We ran r2SCAN on Ca2Ti3O8 in C2/m and found that its volume is 12.3 Å³/atom.
When Zn2Ti3O8 in #212 is calculated with r2SCAN, the volume is 11.3 Å³/atom.
When Bi2WO6 in #29 is calculated with r2SCAN, the volume is 13.9 Å³/atom. In experiments on it, the volume is 13.53 Å³/atom (296 K, diffraction).
When a random alloy of Ga0.625Mo0.375P in F-43m is calculated with r2SCAN (remark: The cell didn't keep the structure that is given, since its atoms lie 0.36 Å (rms) from their sites, so its values are those of a distorted form), the volume is 19.8 Å³/atom.
When a substitutionally disordered alloy of AlxMo1−xP (x = 0.625) in #216 is calculated with r2SCAN (remark: The cell didn't keep the structure that is given, since its atoms lie 0.36 Å (rms) from their sites, so its values are those of a distorted form), the volume is 19.9 Å³/atom.
When Ag3BiCd2O6 in C2/m is calculated with r2SCAN, the volume is 15.7 Å³/atom.
When a random alloy of SnS0.1Se0.9 in Pnma is calculated with r²SCAN+rVV10, the volume is 27.0 Å³/atom.
We ran r2SCAN on a substitutionally disordered alloy of Co21Ga1.5Hf0.5B6 in #225 and found that its volume is 9.8 Å³/atom.